Calculated properties

Sr2NbTiO6 [P4/mmm] / MACE-MPA-0 (machine-learned potential) / mean atomic volume 13.0 Å3/atom
Cs3CoBr5 [I4/mcm], ε_biax = -2% in the (001) plane / DFT (LDA) / mean atomic volume 34.3 Å3/atom [lab value: unstrained Cs3CoBr5 (I4/mcm): volume = 37.39 Å³/atom (diffraction)]
CdSnO2 [P4mm] / DFT (LDA) / mean atomic volume 16.2 Å3/atom
W4SSe7 [Cm], uniaxial strain ∥ [100]: +3% / PBE+D3(BJ) / mean atomic volume 20.1 Å3/atom
GeSiO4 [Cmmm] / DFT-r2SCAN / mean atomic volume 8.5 Å3/atom
Hf3Zr2CN4 [R3m] / PET-OMat-S (machine-learned potential) / mean atomic volume 12.0 Å3/atom
GaInAsSb [R3m], uniaxial strain ∥ [0001]: +1.5% / PBEsol+D3(BJ) / mean atomic volume 27.7 Å3/atom
HgS [P3121], at 1 GPa / DFT (LDA) / mean atomic volume 19.7 Å3/atom [lab value: HgS (P3221) at ambient pressure: volume = 23.55 Å³/atom (diffraction)]
WMoO6 [P6/mmm] / PET-OMAD-S (machine-learned potential) / mean atomic volume 15.0 Å3/atom
barium trisulfide (BaS3) [P-421m] / DFT-PBEsol / mean atomic volume 24.0 Å3/atom [lab value: BaS3 (P21212): volume = 24.16 Å³/atom (diffraction)]
octalithium stannate (Li8SnO6) [R-3], ε_biax = -1% in the (10-10) plane / rigid-ion Morse (force field) / mean atomic volume 8.8 Å3/atom [lab value: unstrained Li8SnO6 (R-3): volume = 8.77 Å³/atom (diffraction)]
Mn2FeNi3 [Pmmm], uniaxial strain ∥ [100]: -2% / DFT-PBEsol / mean atomic volume 10.4 Å3/atom
Pt3Li [Pm-3m] / PW91 / mean atomic volume 14.6 Å3/atom
CdAsTe3 [C2/m] / PBE+D3(BJ) / mean atomic volume 30.8 Å3/atom
PbCdS2 [P3m1], at 4 GPa / DFT-r2SCAN / mean atomic volume 27.6 Å3/atom
hexagonal gallium(III) phosphide / DFT-PBE / mean atomic volume 20.9 Å3/atom [lab value: GaP (F-43m): volume = 20.24 Å³/atom (diffraction)]
Sr2CaO3 [P-3m1], ε_biax = +2.4% in the (0001) plane / DFT-PBE / mean atomic volume 17.0 Å3/atom
Pd6Ge2Si [P-6], ε_biax = +0.5% in the (0001) plane / MACE-MPA-0 (machine-learned potential) / mean atomic volume 15.2 Å3/atom
beta′-AgZn [Pm-3m] / DFT-r2SCAN / mean atomic volume 15.5 Å3/atom [lab value: volume = 15.72 Å³/atom (diffraction)]
lead zirconium oxide (PbZrO3) [Amm2], ε_biax = -1.6% in the (010) plane / PET-OMat-S (machine-learned potential) / mean atomic volume 14.7 Å3/atom [lab value: unstrained PbZrO3 (Amm2): volume = 14.36 Å³/atom (diffraction)]
RuCoAl2 [P4/mmm], uniaxial strain ∥ [110]: -1% / DFT-PBEsol / mean atomic volume 12.3 Å3/atom
TiHfO4 [Cmmm], ε_biax = +0.8% in the (001) plane / DFT-PBEsol / mean atomic volume 11.5 Å3/atom
Pd3Cd3Sb2 [Pm], ε_biax = +1% in the (010) plane / PET-OMat-S (machine-learned potential) / mean atomic volume 20.5 Å3/atom
Ru4GeSi [P-6m2] / DFT-PBE / mean atomic volume 13.8 Å3/atom